Mg6Hf2ZrIn3 (C2/m) | OFR2 | volume 20.6 Å³/atom
YCuSnSe3 (Ama2) | PBEsol | volume 22.8 Å³/atom
Rb2AuH (R-3m) | PBEsol | volume 32.7 Å³/atom
HfPd (Cmcm) | PET-OMat-S (machine-learned potential) | volume 18.7 Å³/atom
Co3N (P6322), (11-20) in-plane biaxial strain of -0.75% | HISS (remark: doubtful: the cell isn't fully relaxed) | volume 11.6 Å³/atom
TaZnGa2 (P4/mmm) | r2SCAN+rVV10 | volume 15.1 Å³/atom
ScI3 (R-3), (0001) in-plane biaxial strain of -3% | r2SCAN+D3(BJ) | volume 36.4 Å³/atom
SrLu2S2H4 (I4/mmm) | SOGGA | volume 14.0 Å³/atom
Mg3Pt2CuGa3 (P-62m) | r2SCAN+SOC | volume 16.3 Å³/atom
TiMoSi2C4 (P3m1), at 4 GPa | PBEsol | volume 11.3 Å³/atom
Cd2Mg2SSe3 (Amm2) | r2SCAN-L | volume 26.6 Å³/atom
Ga5As4Sb (R3m) | PET-OMAD-S (machine-learned potential) | volume 23.8 Å³/atom
InSnSe3 (P-31m) | LDA | volume 26.6 Å³/atom
Mg3BN3 (P63/mmc) | PBEsol | volume 12.4 Å³/atom; vs experiment: volume 12.46 Å³/atom (diffraction)
ScRu2Si2 (I4/mmm) | MACE-MPA-0 (machine-learned potential) | volume 16.0 Å³/atom
VIr2Zn (P4/mmm), (001) in-plane biaxial strain of +1% | PET-OMat-S (machine-learned potential) | volume 14.2 Å³/atom
Li2CdThTe4 (P2/m) | PET-MAD-S 1.6 (machine-learned potential) | volume 28.7 Å³/atom
VAlO3 (R-3) | CHGNet 0.3.0 (machine-learned potential) | volume 9.7 Å³/atom
Cd4Hg2STe5 (P3m1) | r2SCAN | volume 33.7 Å³/atom
alpha-Ti, uniaxially strained by +1% along [11-20] | PBEsol | volume 16.8 Å³/atom; vs experiment: unstrained Ti (P63/mmc): volume 17.66 Å³/atom (diffraction)
Ag2HgGeSe2Te2 (Fmm2) | LDA | volume 27.9 Å³/atom
NaMoTl2F6 (Fm-3m) | PET-OMat-S (machine-learned potential) | volume 17.1 Å³/atom; vs experiment: volume 16.17 Å³/atom (diffraction)
Zn5S3Te2 (C2), uniaxially strained by -1.5% along [010] | PET-OMat-S (machine-learned potential) | volume 23.5 Å³/atom
Ni2InSn (P-6m2) | MACE-MPA-0 (machine-learned potential) | volume 17.8 Å³/atom
Ag2InSnSb2 (Cm) | r2SCAN-L | volume 24.3 Å³/atom
InAl3Se4 (P63mc), at 4.5 GPa | r2SCAN+D3(BJ) | volume 23.3 Å³/atom
Ga3AlSb4 (P-4m2) | r2SCAN | volume 29.0 Å³/atom
GaAlP2 (R3m), +0.75% biaxial strain in the (0001) plane | r2SCAN | volume 20.6 Å³/atom
Pt5Sn (C2/m) | HSE06 | volume 15.8 Å³/atom
AgMg5 (P-62m) | r2SCAN | volume 20.6 Å³/atom
NbAgCu4 (F-43m) | HSEsol | volume 13.1 Å³/atom
Ba3In2As3P (C2), at 2 GPa | HSE06 | volume 30.5 Å³/atom